MgTe (#186), +2% strain applied along the [11-20] axis
functional: HSE06@PBE
calculated direct band gap: 3.183 eV
experiment: unstrained MgTe (zincblende, F-43m): band gap = 3.4 eV (direct, low temperature)

Si5Ge3Sn2 (R3m)
functional: r2SCAN meta-GGA
remark: doubtful: the gap is so narrow that the bands may be crossed or inverted
calculated direct band gap: 0.032 eV

vacancy-ordered double perovskite Cs2PtCl6, +1% strain applied along the [111] axis
functional: WC
calculated direct band gap: 1.991 eV
experiment: unstrained Cs2PtCl6 (Fm-3m): optical gap = 2.16 eV (powder)

ZnSe
functional: GW (G0W0@PBE)
calculated direct band gap: 2.264 eV
experiment: band gap = 2.7 eV (bulk)

AgInI2, 2D sheet, uniaxial ε = +0.8% along the shortest lattice translation
functional: HSE06@PBE
calculated direct band gap: 2.889 eV

LiAlAs2O7 (#5)
functional: DFT (PBEsol)
calculated direct band gap: 3.119 eV

wurtzite BeTe, (0001)-plane biaxial strain: -2.25%
functional: GW (G0W0@PBEsol)
calculated direct band gap: 4.022 eV
experiment: unstrained BeTe (F-43m): smallest direct gap = 4.2 eV

NaHF2 (#166), -3.6% strain along the [0001] axis, no transverse cell relaxation
functional: HSE06@PBE
calculated direct band gap: 9.125 eV

polar orthorhombic ZrO2
functional: DFT (PBE)
calculated direct band gap: 4.051 eV
experiment: ZrO2 (monoclinic, P21/c): smallest direct gap = 5.3 eV (electron energy loss spectroscopy)

MgZnO2 (P4/mmm), +2% uniaxial strain along [100]
functional: DFT-LDA
calculated direct band gap: 2.972 eV
experiment: MgZnO2 (alloy, P63mc): band gap = 4.5 eV (film)

LaTaO4 (P-4m2), on the lattice of LuTaO4
functional: DFT (PBE)
calculated direct band gap: 1.735 eV

InAlN2 (#156), +0.5% strain applied along the [0001] axis
functional: GLLB-SC
calculated direct band gap: 1.995 eV
experiment: Al0.5In0.5N (alloy, wurtzite, P63mc): optical gap = 2.56 eV (film, sputtered on sapphire, degenerate n-type 10^20-10^21 cm-3, Burstein-Moss shifted)

BaCaTi2O6 (Pmm2)
functional: DFT (PBEsol)
calculated direct band gap: 2.268 eV

SrCaO2 (#123)
functional: DFT (PBE)
calculated direct band gap: 3.372 eV

Lu3CuS3Te2 (#189)
functional: DFT (PBEsol)
calculated direct band gap: 1.443 eV

SnSi6C7 (#160), +2% equibiaxial strain in (0001), other strain components zero
functional: DFT (PBEsol)
calculated direct band gap: 2.326 eV

half-Heusler TiCoSb, (111)-plane biaxial strain: -2%
functional: DFT (PBE)
calculated direct band gap: 1.724 eV

GaAlN2 (#160)
functional: GW (G0W0@PBE)
calculated direct band gap: 3.856 eV

Sr2ZrSnO6 (#123)
functional: LDA (VWN)
calculated direct band gap: 2.679 eV

SrTiO3 (#99), with the lattice vectors of BaTiO3
functional: DFT (PBEsol)
calculated direct band gap: 2.478 eV
experiment: unstrained SrTiO3 (cubic perovskite, Pm-3m): smallest direct gap = 3.75 eV

SnAsBr (#156)
functional: HSE06@PBE
calculated direct band gap: 1.456 eV

SnSiO4 (#216), at 5 GPa
functional: B3LYP
calculated direct band gap: 5.303 eV

CsH2PO4 (#4), (001)-plane biaxial strain: -0.8%
functional: HSE06 hybrid DFT
calculated direct band gap: 7.298 eV

LiH (Fm-3m), +3% uniaxial strain along [110]
functional: GW (G0W0@PBE)
calculated direct band gap: 4.803 eV